DFT results

PBEsol run on rhombohedral TiTaC2 (titanium tantalum carbide) (space group R-3m), W_Ta defect, 1 of 8 replaced finished: lattice parameter a = 3.090 Å, unit cell dimension c = 30.18 Å, average distance from the dopant site to its 6 nearest neighbors = 2.181 Å, ΔV_atom/V_atom = -0.506 %
PBE run on Ga2AlP3, (010) film, about 12 Å thick ({110} on the underlying cubic axes) finished: lattice parameter a = 3.896 Å, b lattice parameter = 5.505 Å, ⟨dNN⟩ = 2.360 Å, height difference Δz between the highest and lowest atoms = 10.11 Å
PBEsol run on orthorhombic Hf2SiGeO8 (space group Immm) finished: lattice parameter a = 5.995 Å, b lattice parameter = 6.417 Å, unit cell dimension c = 6.549 Å, density ρ = 7.720 g cm⁻³, ⟨dNN⟩ = 1.869 Å, mean nearest-neighbour (NN) distance of hafnium for a coordination number of 6 = 2.052 Å
r2SCAN run on monoclinic ordered CdS0.6Se0.4 (space group Cm) finished: lattice parameter a = 7.327 Å, b lattice parameter = 4.230 Å, unit cell dimension c = 17.46 Å
PBE run on nickel(II) orthosilicate spinel finished: lattice parameter a = 8.124 Å; vs experiment: a = 8.045 Å (spinel)
PBE run on cubic MgO (magnesia) (space group Fm-3m) finished: lattice parameter a = 4.250 Å, density ρ = 3.487 g cm⁻³, ⟨dNN⟩ = 2.125 Å, smallest interatomic separation = 2.125 Å; vs experiment: a = 4.216 Å (rock salt, powder, 298 K, X-ray diffraction), density = 3.58 g/cm³ (Irtran 5)
PBEsol run on rhombohedral NbSiC2 (space group R3m), Al_Si defect, with 25% aluminum finished: lattice parameter a = 3.234 Å, unit cell dimension c = 16.36 Å, average distance from the dopant site to its 4 nearest neighbors = 2.032 Å, ΔV_atom/V_atom = 1.808 %
PBEsol run on rhombohedral Hf-Zr-Al compound Hf2Zr3Al (space group R32), Sc_Hf defect, 1 of 8 replaced finished: lattice parameter a = 5.433 Å, unit cell dimension c = 14.85 Å, average distance from the dopant site to its 12 nearest neighbors = 3.143 Å, ΔV_atom/V_atom = 0.238 %
r2SCAN run on orthorhombic CoNi2Si6 (cobalt nickel silicide) (space group Immm) finished: lattice parameter a = 3.779 Å, b lattice parameter = 5.334 Å, unit cell dimension c = 11.34 Å, density ρ = 5.008 g cm⁻³, ⟨dNN⟩ = 2.301 Å, smallest interatomic separation = 2.293 Å
PBE run on HfSnSi2O8 (space group I-4m2) finished: lattice parameter a = 6.608 Å, unit cell dimension c = 6.055 Å, density ρ = 6.046 g cm⁻³, ⟨dNN⟩ = 1.724 Å, mean nearest-neighbour (NN) distance of hafnium for a coordination number of 8 = 2.190 Å
r2SCAN run on L12-ordered Au3Ag finished: lattice parameter a = 4.117 Å
r2SCAN run on ordered inverse spinel zinc orthotitanate finished: lattice parameter a = 6.012 Å, unit cell dimension c = 8.396 Å; vs experiment: a = 5.993, c = 8.427 Å (powder)
r2SCAN run on WMoGe2Si2 (space group Amm2) finished: lattice parameter a = 4.616 Å, b lattice parameter = 4.621 Å, unit cell dimension c = 7.993 Å
r2SCAN run on monoclinic In2Ga2AlP5 (indium gallium aluminum phosphide) (space group Cm) finished: lattice parameter a = 13.18 Å, b lattice parameter = 3.979 Å, unit cell dimension c = 9.772 Å
PBE run on C14 Laves phase TiFe2 (remark: doubtful) finished: lattice parameter a = 4.766 Å, unit cell dimension c = 7.756 Å; vs experiment: a = 4.76, c = 7.831 Å (MgZn2 type (C14), X-ray diffraction)
PBE run on orthorhombic OsPAs (space group Pmn2_1) finished: lattice parameter a = 2.996 Å, b lattice parameter = 5.310 Å, unit cell dimension c = 6.089 Å
PBEsol run on triclinic Hf4S7O (space group P1) finished: lattice parameter a = 5.941 Å, b lattice parameter = 6.037 Å, unit cell dimension c = 6.343 Å
PBEsol run on monoclinic NbAs2 (niobium diarsenide) (space group C2/m), Si_As defect (6-fold site), with 4.17% silicon finished: lattice parameter a = 9.325 Å, b lattice parameter = 3.344 Å, unit cell dimension c = 7.780 Å, average distance from the dopant site to its 6 nearest neighbors = 2.633 Å, ΔV_atom/V_atom = -0.381 %
r2SCAN run on Ge13Si (space group R3m), Ga substituting for Ge (site 12 of 13), 2.56% Ga finished: lattice parameter a = 4.002 Å, unit cell dimension c = 68.43 Å, average distance from the dopant site to its 4 nearest neighbors = 2.431 Å, ΔV_atom/V_atom = -0.041 %
PBEsol run on Ir2AlSi2 (space group P-3m1) finished: lattice parameter a = 4.127 Å, unit cell dimension c = 4.965 Å
r2SCAN+D3(BJ) run on hexagonal InTe (indium monotelluride) (space group P6_3/mmc) finished: lattice parameter a = 4.313 Å, unit cell dimension c = 18.02 Å
PBEsol run on rhombohedral ZrSiC2 (space group R3m), Nb_Zr defect, 1 of 7 replaced finished: lattice parameter a = 3.271 Å, unit cell dimension c = 16.84 Å, average distance from the dopant site to its 4 nearest neighbors = 2.046 Å, ΔV_atom/V_atom = -1.201 %
r2SCAN run on V5S4 (space group I4/m), N substituting for S, 1 in 12 finished: lattice parameter a = 8.869 Å, unit cell dimension c = 3.142 Å, average distance from the dopant site to its 6 nearest neighbors = 2.150 Å, ΔV_atom/V_atom = -2.148 %
PBEsol run on tetragonal ordered CsCl0.5Br0.5 (space group P4/mmm), S_Br defect, doped with 12.5% sulfur and biaxially strained by +1.2% in the (001) plane finished: lattice parameter a = 4.203 Å, unit cell dimension c = 8.287 Å, average distance from the dopant site to its 14 nearest neighbors = 3.868 Å, ΔV_atom/V_atom = 0.115 %
r2SCAN+D3(BJ) run on orthorhombic GaTeCl (space group Pnnm) finished: lattice parameter a = 5.849 Å, b lattice parameter = 14.43 Å, unit cell dimension c = 4.089 Å, density ρ = 4.480 g cm⁻³, ⟨dNN⟩ = 2.335 Å, avg. interlayer spacing = 7.214 Å; vs experiment: a = 5.852, b = 14.466, c = 4.082 Å (diffraction, on the paper's own axes); GaTeCl (phase not stated): density = 4.17 g/cm³
r2SCAN+D3(BJ) run on β-indium monoselenide (space group P6_3/mmc) finished: lattice parameter a = 4.021 Å, unit cell dimension c = 16.95 Å, density ρ = 5.422 g cm⁻³, ⟨dNN⟩ = 2.643 Å, avg. interlayer spacing = 8.477 Å; vs experiment: a = 4.005, c = 16.64 Å, density = 5.55 g/cm³ (hexagonal)
PBE run on tetragonal MnSnGe (manganese tin germanide) (space group P4/nmm) (remark: not the ground state) finished: lattice parameter a = 4.309 Å, unit cell dimension c = 6.080 Å, density ρ = 7.244 g cm⁻³, ⟨dNN⟩ = 2.665 Å, smallest interatomic separation = 2.614 Å
LDA run on monoclinic VRuO4 (vanadium ruthenium oxide) (space group P2_1/c) finished: lattice parameter a = 4.750 Å, b lattice parameter = 4.733 Å, unit cell dimension c = 4.742 Å, density ρ = 6.729 g cm⁻³, ⟨dNN⟩ = 1.915 Å, angle β between the conventional lattice vectors a and c = 90.45 degrees
r2SCAN+D3(BJ) run on ScSbSe2Te (space group R3m) finished: lattice parameter a = 4.012 Å, unit cell dimension c = 29.19 Å, density ρ = 5.536 g cm⁻³, ⟨dNN⟩ = 2.800 Å, mean nearest-neighbour (NN) distance of antimony for a coordination number of 6 = 2.915 Å
PBE run on TiPtSi2 (space group Pmn21) finished: lattice parameter a = 3.566 Å, b lattice parameter = 5.519 Å, unit cell dimension c = 6.310 Å, density ρ = 7.999 g cm⁻³, ⟨dNN⟩ = 2.528 Å, smallest interatomic separation = 2.511 Å
PBE run on trigonal ordered Cd0.5Zn0.5Te (space group P3m1), -0.5% biaxial strain in the (0001) plane finished: lattice parameter a = 4.474 Å, unit cell dimension c = 7.503 Å
PBE run on tetragonal InGaAl2Sb4 (indium gallium aluminum antimonide) (space group P-4m2), Zn_Al defect, 1 of 8 replaced finished: lattice parameter a = 4.454 Å, unit cell dimension c = 12.71 Å, average distance from the dopant site to its 4 nearest neighbors = 2.663 Å, ΔV_atom/V_atom = -0.365 %